Computed values

[vdW-DF-cx] boron nitride [No. 187]: computed direct band gap = 4.201 eV; vs measured: BN (hexagonal (h-BN), P63/mmc): smallest direct gap 6.4 eV (film, 300 K, photocurrent spectroscopy)
[optB88-vdW] InGaP2 [P3m1]: computed direct band gap = 0.576 eV; vs measured: InGaP2 (alloy, F-43m): band gap 1.9 eV (295 K)
[PBE0@PBE] Bi3SbSe6, freestanding sheet, uniaxial ΔL/L_0 = -1% along the in-plane direction orthogonal to a shortest lattice vector: computed direct band gap = 2.142 eV
[SCAN] cadmium(II) chloride, freestanding sheet: computed direct band gap = 4.610 eV
[r²SCAN+D3(BJ)] InGa2Al2As5 [I-4m2], +3% biaxial strain in the (001) plane: computed direct band gap = 0.781 eV
[HSE06@PBE] Al2Li2SiGe3O12 [No. 1], +1.6% uniaxial deformation along [100], cell otherwise fixed: computed direct band gap = 5.463 eV
[PBE] AlBiScLaO6 [No. 146], -3.6% uniaxial deformation along [1-100], cell otherwise fixed: computed direct band gap = 2.733 eV
[WC] HfZrCa2O6 [No. 160]: computed direct band gap = 3.638 eV